Computed values

* Sr₃AsClBr₂ (#123): TASK calculated lowest direct bandgap 2.839 eV
* InAlWO6 (P-31c), -2.4% biaxial strain in the (11-20) plane: DFT (PBEsol) calculated lowest direct bandgap 2.843 eV
* CaPtO₃ (#194): r2SCAN meta-GGA calculated lowest direct bandgap 2.235 eV
* selenium trioxide (#114): HSE06+D3(BJ) calculated lowest direct bandgap 4.362 eV
* B₅P₂BiSb₂ (#160): r2SCAN meta-GGA (remark: doubtful: the gap is so narrow that the bands may be crossed or inverted) calculated lowest direct bandgap 0.390 eV
* CaNiF₆ (#148), +3.6% (11-20) biaxial strain: HSE06 hybrid DFT calculated lowest direct bandgap 4.332 eV, median photon energy hν for optical transitions 6.915 eV, strain energy per atom 4.539 meV atom⁻¹, direction-averaged in-plane stress σip (positive for tension) 1.913 GPa
* selenium (#20), -1% [010] uniaxial strain: TASK calculated lowest direct bandgap 1.851 eV [measured: unstrained Se (P3221): smallest direct gap 1.95 eV (at an unstated temperature)]
* tin monosulfide (#11), -1.5% (010) biaxial strain: HSE06 hybrid DFT calculated lowest direct bandgap 1.193 eV, strain energy per atom 1.474 meV atom⁻¹, direction-averaged in-plane stress σip (positive for tension) -0.698 GPa [measured: unstrained SnS (orthorhombic, Pnma): smallest direct gap 1.3 eV (bulk)]